Simulation summary

SnReS4 in P-6m2 by rVV10 => ΔHf -0.24 eV/atom
Ag2CdMg in P4/mmm by SevenNet-l3i5 (machine-learned potential) (remark: doubtful: it relaxed to a cell whose proportions differ from the given one's by over 8%) => ΔHf -0.16 eV/atom
h-boron nitride, uniaxial [11-20] strain of +0.8% by HSE06@PBE => computed direct gap Eg,dir 4.780 eV; vs observed: BN (hexagonal (layered), P63/mmc): smallest direct gap = 6.42 eV (film, 300 K, photocurrent excitation spectroscopy)
LaSb5O12 in R-3m, (0001) biaxial strain, ε = -1.2% by DFT (PBEsol) => unit cell dimension a 7.233 Å, c 16.64 Å, ρ 6.211 g/cc, average nearest-neighbour interatomic distance 2.020 Å, minimum first-shell coordination distance d_min of O 1.980 Å, distance from oxygen to the furthest atom in its first coordination sphere 1.997 Å; vs observed: unstrained LaSb5O12 (R-3m): a = 7.271, c = 16.467 Å (293 K, diffraction)
IrFe2Pt in P4/mmm by SevenNet-l3i5 (machine-learned potential) => volume per atom 13.7 Å³/atom
cubic barium titanate, +3% biaxial strain parallel to (110), zero out-of-plane strain by rigid-ion Morse (force field) => strain energy 26.38 meV per atom, mean in-plane stress σ∥ (positive = tensile) 10.22 GPa
SnSiC2 in P6_3mc, uniaxial [11-20] strain of -1.5% by DFT (LDA) => electron band mass 0.36 m_e
TaWS4 in P-6m2 by PBE+D3(BJ) => unit cell dimension a 3.228 Å, c 12.03 Å, ρ 7.543 g/cc, average nearest-neighbour interatomic distance 2.436 Å, minimum first-shell coordination distance d_min of Ta 2.450 Å, distance from tantalum to the furthest atom in its first coordination sphere 2.450 Å
Tl2PbO3 in Cmcm, lattice fixed to that of Cs2PbO3 by DFT (PBEsol) => computed direct gap Eg,dir 0.462 eV
HfGeSn3S5Se5 in P3m1 by PBE+D3(BJ) => ΔHf -0.60 eV/atom
VCoB2 in I-4m2 by DFT (PBEsol) => volume per atom 8.2 Å³/atom
Rb4PCl in P-6m2, pressurized to 2 GPa by DFT (PBEsol) => unit cell dimension a 5.528 Å, c 7.012 Å, ρ 3.654 g/cc, average nearest-neighbour interatomic distance 3.240 Å, minimum first-shell coordination distance d_min of P 3.192 Å, distance from phosphorus to the furthest atom in its first coordination sphere 3.602 Å
HfSSe in C2/m, [010], [100] shear strain component = +2.4% by rev-vdW-DF2 (remark: doubtful) => electron band mass 0.44 m_e
Pt2Pd2GeSi3 in Pm by WC => volume per atom 15.3 Å³/atom
PtNiSi2 in Pmc2_1, +3% biaxial strain parallel to (100), zero out-of-plane strain by DFT (PBE) => D(E) averaged from about 0.2 eV below to about 0.2 eV above EF 0.287 states/eV per atom, strain energy 26.85 meV per atom, mean in-plane stress σ∥ (positive = tensile) 9.842 GPa
PtGe in F-43m by vdW-DF-cx => volume per atom 21.8 Å³/atom; vs observed: PtGe (Pnma): volume = 16.14 Å³/atom (diffraction)
Ca2ZrPbO6 in P4/mmm by SevenNet-l3i5 (machine-learned potential) => c44 49.70 GPa
BiSbTe3 in Pmc21, -0.8% biaxial strain in the (001) plane by PBE+D3(BJ) => strain energy 0.905 meV per atom, mean in-plane stress σ∥ (positive = tensile) -0.541 GPa
cadmium chloride (CdCl2), 2D sheet, ε_biax = +2% in plane by hybrid DFT (HSE06) => computed VBM–CBM gap 5.46 eV
TaSn2S4Se2 in P3m1 by optB86b-vdW => D(E) averaged from about 0.2 eV below to about 0.2 eV above EF 0.261 states/eV per atom
diamond (carbon), (001) biaxial strain, ε = -1.5% by DFT (LDA) => wavenumber of the lowest-lying optical phonon at the Brillouin zone centre (negative if imaginary) 1359 cm-1
Ba2CaOsO6 in Fm-3m, pressurized to 3 GPa by TPSS => net magnetic moment μ 0.20 μ_B/atom
α-quartz silica, (0001) biaxial strain, ε = -1.2% by DFT (r2SCAN) => electron band mass 0.49 m_e; vs observed: SiO2 (amorphous): electron mass = 0.5 m_e (film, tunnelling effective mass, thermally grown thin oxide, Fowler-Nordheim tunnelling)
In2GaYN4 in Pm, uniaxial [001] strain of -2% by DFT (r2SCAN) => volume per atom 15.0 Å³/atom